Within WC, the (110) surface of SnS (Pnma) (5.6 Å film) is found to have a conduction band minimum below the vacuum level of 4.2 eV. Experiment gives SnS (Pnma) an electron affinity of 3.65 eV (single crystal, 300 K, XPS and IPES).

The (10-10) surface plane of wurtzite gallium mononitride (P63mc, No. 186) (film 11.0 angstroms in thickness) was studied in GGA-PBE, where its conduction band minimum below the vacuum level equals 4.0 eV. As measured, it has an electron affinity of 4.06 eV ((10-10) face, scanning tunnelling spectroscopy in vacuum).